{"formula": "monoclinic InRuF₆", "sg": "#12", "xc": "r²SCAN+rVV10", "electron effective mass m* (in-plane) [m₀]": 44, "DOS effective mass md* of the conduction band [m₀]": 19, "electron effective density of states (Nc) at room temperature [cm⁻³]": 2.1e+21, "gap to the next-higher conduction band in the same spin channel [eV]": 0.96, "intralayer hole effective mass [m₀]": 47, "DOS effective mass m*_DOS (holes) [m₀]": 28}
{"formula": "monoclinic Rb₃Tl₂NpSe₆", "sg": "#12", "xc": "r²SCAN+rVV10", "4p-projected electron count per Rb site in the occupied bands": 6.0, "Rb 4p-band center vs. EF (occupied states) [eV]": -11.31, "6s-projected electron count per Tl site in the occupied bands": 1.4, "Tl 6s-band center vs. EF (occupied states) [eV]": -5.63, "6p-projected electron count per Tl site in the occupied bands": 1.4, "6d-projected electron count per Np site in the occupied bands": 2.3}
{"formula": "rhombohedral KNa₂VBr₆", "sg": "#146", "xc": "r²SCAN+U+rVV10", "width of the fully spin-polarized energy window below the VBM [eV]": 0.40, "conduction band edge splitting ΔEc between spin channels [eV]": 1.26}
{"formula": "orthorhombic PbClF", "sg": "#62", "xc": "HSE06", "computed band gap [eV]": 4.8, "lab value": "PbClF (P4/nmm): optical gap = 4.59 eV (single crystal, transmission edge)"}
{"formula": "tetragonal Gd₅AgS₈", "sg": "#82", "xc": "HSE06", "computed minimum direct band gap [eV]": 2.74}
{"formula": "KIr4O8", "sg": "I4/m", "xc": "r2SCAN", "Ir 5d projected DOS at the Fermi level (states/eV per Ir atom)": 0.61, "O 2p projected DOS at the Fermi level (states/eV per O atom)": 0.18}
{"formula": "monoclinic K₃NaNp₂Te₆", "sg": "#12", "xc": "HSE06", "computed minimum direct band gap [eV]": 1.70}
{"formula": "triclinic HgGa₂Te₃S", "sg": "#1", "xc": "r²SCAN+rVV10", "computed SOC-corrected minimum direct gap [eV]": 1.03}